First-principles data

At the DFT (r2SCAN) level, ZnCd3Te4 (Amm2) shows a lowest optical phonon at the zone centre (negative if imaginary) of 29.12 cm⁻¹, a mean lattice thermal conductivity at 300 K of 4.487 W/(m K) and a mean lattice thermal conductivity at 300 K with a single isotope of each element of 4.559 W/(m K).
According to HSE06+D3(BJ), antimony sulfochloride (P3m1) has a formation energy of -0.54 eV per atom.
According to r2SCAN+D3(BJ), RbTaOI2Br2 (C2) has a formation energy of -1.76 eV per atom.
At the DFT (r2SCAN) level, K5AuO2S (P4/mmm) shows a volume of 27.5 Å³ per atom.
At the hybrid DFT (HSE06) level, Sr3Ca3Ag4Zn2 (C2/m) shows a theoretical band gap of 0.00 eV.
At the DFT-PBEsol level, RhInO4 (P21/c) shows a formation energy of -1.02 eV per atom.
In the lab, LaPO4 (P21/c) shows an optical gap of 8.0 eV (host exciton creation energy near 10 K). According to hybrid DFT (HSE06), LaPO4 (I41/a) has a theoretical band gap of 6.83 eV.
At the mBEEF level, V2Nb3N5 (P-6m2) shows a formation energy of -1.17 eV per atom.